DFT results

| crystal | symmetry | system | functional | remark | volume per atom [Å3/atom] | lab value |
|---|---|---|---|---|---|---|
| Ag | Fm-3m | - | AM05 | - | 16.6 | volume = 16.87 Å³/atom (diffraction) |
| tetragonal IrPtAl₂ | #123 | - | DFT-PBEsol | - | 13.9 | - |
| VNb2C | P63/mmc | - | DFT-PBEsol | not the ground state | 13.9 | - |
| Zr2TaC3 | P-3m1 | - | DFT-r2SCAN | - | 12.3 | - |
| tetragonal GaAlSb₂ | #115 | - | PET-OMat-S (machine-learned potential) | - | 30.1 | - |
| trigonal In₂ScN₃ | #164 | - | MACE-MPA-0 (machine-learned potential) | - | 12.5 | - |
| Al2CGe | P63/mmc | - | AM05 | - | 13.1 | - |
| cubic lithium iodide (LiI) | #225 | - | DFT-PBE | - | 27.3 | volume = 27.00 Å³/atom (diffraction) |
| hexagonal PdBi | #194 | - | PET-OMAD-S (machine-learned potential) | - | 22.1 | volume = 22.04 Å³/atom (diffraction) |
| cubic ZrPtGe | #216 | (111)-plane biaxial strain: +1% | DFT-PBEsol | - | 19.4 | unstrained ZrPtGe (Pnma): volume = 16.91 Å³/atom (295 K, diffraction) |
| Heusler TiRu2Al | Fm-3m | - | PET-OMAD-S (machine-learned potential) | - | 13.6 | - |
| sphalerite zinc telluride | - | - | PBE+D3(BJ) | - | 28.6 | volume = 28.22 Å³/atom (diffraction) |